Calculated properties

zincblende cadmium selenide (F-43m, no. 216)
functional: rSCAN
me*: 0.09 m0
experimental value: CdSe (F-43m): electron mass 0.119 m_e (film, doped, 10.5 nm, 4.2 K, cyclotron resonance)

CuAu-I GaAlAs2
functional: PBEsol
remark: doubtful
me*: 0.08 m0

alpha-Zr2N2S, +2% biaxial (0001) strain at constant perpendicular cell length
functional: PBE
me*: 0.46 m0

rhombohedral ScAlN2 (R3m, no. 160), +1% strain along the [1-100] axis, no transverse cell relaxation
functional: PBE
remark: doubtful
me*: 1.75 m0